Computed values

When Mo (#229) (-1.5% uniaxial strain along [001]) is calculated with DFT (PBEsol), the volume is 15 Å³ per atom. Experiment gives unstrained Mo (Im-3m) a volume of 15.57 Å³/atom (diffraction). We ran r2SCAN meta-GGA on Rh2CuSi (#225) and found that its volume is 12 Å³ per atom. We ran r2SCAN meta-GGA on B20 RuGe (-1% uniaxial strain along [111]) and found that its volume is 14 Å³ per atom. We ran DFT (PBEsol) on Co2PtNi (#139) (-3% biaxial strain in the (100) plane, other dimensions held) and found that its lowest optical phonon at the zone centre (negative if imaginary) is 184.9 cm⁻¹. We ran r2SCAN+rVV10 on Ta5Fe (#123) and found that its net moment is 0.1 μB per atom. We ran DD-r2SCANH on ordered PbCaI0.5Br3.5 (#8) and found that its computed smallest direct gap is 5.090 eV. We ran DFT (PBEsol) on Y2CN2O2 (#164) (+1.5% biaxial strain in the (0001) plane) (remark: without LO-TO splitting) and found that its top optical phonon is 2123 cm⁻¹. When In4NAs3 (#160) (-2.4% biaxial strain in the (0001) plane, other dimensions held) is calculated with r2SCAN meta-GGA (remark: without LO-TO splitting), the top optical phonon is 511 cm⁻¹. When CuAgWS4 (#23) is calculated with rVV10, the mean electron mass is 1.50 electron masses. We ran evGW@r2SCAN on PtO2 (P63mc) (-2% biaxial strain in the (0001) plane) and found that its computed smallest direct gap is 3.844 eV. We ran MACE-MPA-0 (machine-learned potential) on MgYZn2Pb (#119) and found that its volume is 22 Å³ per atom. We ran HSE06 hybrid DFT on ordered TiTa0.5Nb0.5Cu4 (#12) (-2% biaxial strain in the (010) plane) and found that its density of states within about 0.4 eV of the Fermi level is 0.348 states/eV per atom, its energy relative to the unstrained cell is 11.89 meV/atom and its mean in-plane stress, positive in tension is -7.322 GPa. When CaScTeSe (#160) (on the lattice of CaYTeSe) is calculated with DFT (PBEsol), the resistivity times mean free path, ρλ (in the basal plane) is 16.85 10⁻¹⁶ Ω m² and the resistivity times mean free path, ρλ (along c) is 33.39 10⁻¹⁶ Ω m². When TiTaWPt (#216) is calculated with rSCAN, the computed band gap is 0.0 eV. We ran DFT (PBEsol) on CsRb2LaI6 (#146) and found that its computed band gap is 3.4 eV. When Ta3W5 (#25) is calculated with HSE06 hybrid DFT, the volume is 17 Å³ per atom. We ran PET-OMAD-S (machine-learned potential) on SrAgBr6 (P-1) and found that its bulk modulus is 12 GPa. We ran r2SCAN meta-GGA on ordered Zn1.5Hg0.5WO4 (#1) (+1.2% uniaxial strain along [001]) and found that its computed band gap is 1.6 eV. When ZrAu2In (#47) (on the lattice of ZrIr2In) is calculated with DFT (PBEsol), the density of states within about 0.2 eV of the Fermi level is 0.541 states/eV per atom, the mean Fermi velocity is 5.568 10⁵ m/s, the Drude plasma energy (mean over directions) is 5.951 eV and the resistivity times mean free path, ρλ (mean over directions) is 9.413 10⁻¹⁶ Ω m². We ran BLYP on ScRhZn4 (#216) (+1.2% uniaxial strain along [001]) and found that its energy relative to the unstrained cell is 1.426 meV/atom and its uniaxial stress, positive in tension is 2.448 GPa. We ran vdW-DF3-opt2 on Rb2CdF2Cl2 (I4/mmm) (at 4.5 GPa) (remark: without LO-TO splitting) and found that its top optical phonon is 404 cm⁻¹. We ran DFT (PBEsol) on ordered Cd0.6Mg0.4Se0.2Te0.8 (#119) (remark: doubtful) and found that its static permittivity is 10. We ran r2SCAN meta-GGA on Li5HBr3F (#8) (remark: without LO-TO splitting) and found that its top optical phonon is 1015 cm⁻¹. We ran rMS-RPBEl on KSr2AsO (#123) and found that its mean electron mass is 0.18 electron masses. When YRh4P3 (P4/mmm) is calculated with r2SCAN meta-GGA, the volume is 15 Å³ per atom. We ran PBEsol0+SOC on RbCdInBr6 (#149) and found that its computed smallest direct gap is 4.353 eV. When Y4Zr2C5N (#8) is calculated with PET-OMat-S (machine-learned potential), the energy of formation is -0.6 eV per atom. We ran rVV10 on VTaCSe2 (#156) (-0.75% biaxial strain in the (11-20) plane) (remark: without LO-TO splitting) and found that its top optical phonon is 569 cm⁻¹. When BeCN2 (#119) (+2% uniaxial strain along [001]) is calculated with r2SCAN meta-GGA (remark: doubtful), the mean lattice thermal conductivity at 300 K is 67.13 W/(m K), the lattice thermal conductivity along the c axis at 300 K is 62.72 W/(m K) and the mean lattice thermal conductivity at 300 K with a single isotope of each element is 67.30 W/(m K). When L10 PtPd (P4/mmm) is calculated with DFT (PBEsol), the resistivity from phonons at 300 K (in the basal plane) is 7.737 μΩ cm, the resistivity from phonons at 300 K (along c) is 8.083 μΩ cm, the electron-phonon coupling constant λ is 0.399 and the electrons' mean free path at 300 K is 7.034 nm. We ran r2SCAN0 on CuAu-type CuInS2 and found that its computed smallest direct gap is 2.015 eV. Experimentally, CuInS2 (chalcopyrite, I-42d) has a band gap of 1.53 eV (300 K). We ran HSE06 hybrid DFT on ZnPbSb2 (#122) and found that its energy of formation is 0.0 eV per atom.